Mo₃Pt₂Cu₃ (P-4m2), point defect Ga(Pt) (next to 8 Cu and 4 Mo), sublattice concentration 1/8 / HSE / density of states within about 0.4 eV of the Fermi level 0.414 states/eV per atom
corundum-type V2O3 (R-3c) / AM05 / net moment 0.49 μB per atom
NaPSe₃ (P-1) / GGA-PBEsol / energy of formation -0.41 eV per atom
ReSSe (I-4m2) / HSEsol / computed widest gap near the Fermi level 0.962 eV / computed gap between filled and empty levels 0.962 eV [expt.: ReSSe (alloy, P-1): optical gap 1.39 eV (exciton peak in optical absorption)]